DFT results

| Formula | Symmetry | System | Method | Remark | Result | lab value |
|---|---|---|---|---|---|---|
| V$_3$Cr$_3$Si$_2$ | No. 155 | - | DFT (LDA) | - | density of electronic states g(E) within roughly 0.4 eV on either side of the Fermi level 0.622 states/eV per atom | - |
| face-centered cubic aluminium(1 1 1) surface | - | 6.9 Å film | rSCAN | - | calculated band-gap energy 0.0 eV | bulk Al (Fm-3m): band gap 0 eV (a metal, no gap) |
| silver monoxide (AgO) | No. 131 | - | DFT-PBE | - | density of electronic states g(E) within roughly 0.4 eV on either side of the Fermi level 0.497 states/eV per atom | - |
| dizirconium silicide (Zr$_2$Si) | No. 140 | (1 0 1) surface, 8.2 Å film | MACE-MPA-0 (machine-learned potential) | - | surface energy γ 1.9 J m-2 | - |
| Na$_2$Zn$_2$O$_3$ | No. 96 | N$_{\mathrm{O}}$ defect (4-fold site), 1 in 12 | DFT-r2SCAN | - | energy of substitution 4.5 eV | - |
| β-thallium metal | - | - | DFT-PBE | - | volume 31 A^3/atom | volume 29.25 Å³/atom (diffraction) |
| Na5Li3F8 | I4/mmm | - | DFT-PBE | doubtful: it includes the strain energy of another functional's geometry | E$_{form}$ -2.7 eV per atom | - |
| Fe2CoNi | I4/mmm | (100) surface, 7.3 Å film | DFT-PBE | - | mean nearest-neighbour (NN) spacing 2.478 Å; extent of the slab's atomic coordinates along the surface normal 5.472 Å; minimum distance between any two atoms 2.467 Å | - |
| Co$_4$Pt$_3$Pd | No. 65 | - | DFT-PBEsol | - | density of electronic states g(E) within roughly 0.4 eV on either side of the Fermi level 1.198 states/eV per atom; degree of spin polarisation around E$_F$ -58.70 %; largest single-site spin moment (m$_{max}$) 1.831 Bohr magnetons | - |
| Hf$_4$ZrCN$_4$ | No. 8 | V$_{\mathrm{Hf}}^{0}$ defect (site 2 of 4), 30-atom cell | DFT-PBE | - | density of electronic states g(E) within roughly 0.4 eV on either side of the Fermi level 0.235 states/eV per atom | - |
| Y$_2$ScNbO$_7$(0 1 0) surface | No. 8 | 14.4 Å film | DFT-PBE | - | ionisation energy 5.5 eV | - |
| thallium tetrafluoroaluminate (TlAlF$_4$) | No. 140 | Ge$_{\mathrm{Al}}$ defect, 1 in 4 | DFT (LDA) | doubtful: it includes the strain energy of another functional's geometry | energy of substitution 6.8 eV | - |